Simulation summary

- Gd3Pt (space group No. 62): DFT (r2SCAN) volume 28.9 Å^3/atom
- trizirconium tetranitride (space group No. 10): DFT (r2SCAN) volume 15.4 Å^3/atom [experiment: Zr3N4 (I-43d): volume = 10.94 Å³/atom (diffraction)]
- B3Hg2Rh4 (space group No. 25): r²SCAN+rVV10 volume 13.0 Å^3/atom
- BaCuPo3Y (space group No. 63): r²SCAN+rVV10 volume 33.0 Å^3/atom
- Cl4O2Tl2Zn (space group No. 12): r²SCAN+rVV10 volume 20.2 Å^3/atom
- Co2LuNi2Sc (space group No. 44): DFT (r2SCAN) volume 14.0 Å^3/atom
- Heusler AlPt2Sc: DFT (r2SCAN) volume 16.0 Å^3/atom
- thallium(III) oxychloride (space group No. 137): r²SCAN+rVV10 volume 20.8 Å^3/atom
- LuNaO2 (space group No. 141): DFT (r2SCAN) volume 12.7 Å^3/atom
- GeSi4O(AsO4)6 (space group R-3): DFT (r2SCAN) volume 13.5 Å^3/atom
- Cu2Hf (space group No. 139): DFT (r2SCAN) volume 14.8 Å^3/atom
- K2Cu9S6 (space group Cm): DFT (r2SCAN) volume 17.5 Å^3/atom